| formula | symmetry | case | theory | remark | mean atomic volume [Å³ per atom] | experimental value |
|---|---|---|---|---|---|---|
| ScCo₃B₂ | P6/mmm, no. 191 | uniaxial strain ε = +3% along [112̄0] | TM | - | 10.1 | unstrained ScCo3B2 (P6/mmm): volume 10.23 Å³/atom (diffraction) |
| Mg₃Hf₂ | R3̄m, no. 166 | - | SevenNet-l3i5 (machine-learned potential) | - | 23.1 | - |
| LaAg₂Al₂ | I4/mmm, no. 139 | external pressure of 1.5 GPa | PET-OMAD-S (machine-learned potential) | doubtful: it relaxed to a cell whose proportions differ from the given one's by over 8% | 20.3 | - |
| SiGe5 | P-4m2 | - | HISS | - | 22.0 | - |
| IrGe₂ | Pnnm, no. 58 | - | r2SCAN+rVV10 | - | 17.0 | - |
| Zr₂VFe₃ | R3̄m, no. 166 | - | r2SCAN+rVV10 | doubtful | 15.2 | - |
| CsNbF₆ | R3̄m, no. 166 | - | PET-MAD-S 1.6 (machine-learned potential) | - | 19.0 | CsNbF6 (R-3): volume 18.22 Å³/atom (diffraction) |
| Ag₈CuNi | Cmmm, no. 65 | ε_biax = -1.5% in the (001) plane | PET-OMAD-S (machine-learned potential) | - | 15.3 | - |
| AuCNS | R3m | - | HSE | - | 22.0 | - |
| Cu₂GaAl₂ | P3̄m1, no. 164 | - | GGA-PBEsol | - | 14.5 | - |
| MgSbS₂Br | C2/m, no. 12 | - | SCAN | - | 23.5 | - |
| PbSi4C4Sn | P3m1 | - | r²SCAN | - | 14.6 | - |
| Ba2SnGe | Amm2 | - | GGA-PBEsol | - | 34.9 | - |
| Ga₄B₂As₃Sb₃ | P3m1, no. 156 | - | r²SCAN | - | 22.7 | - |
| TiPdAuIn | F4̄3m, no. 216 | - | GGA-PBEsol | - | 16.8 | - |
| IrAsTe | P2₁3, no. 198 | - | PET-MAD-S 1.6 (machine-learned potential) | - | 20.0 | - |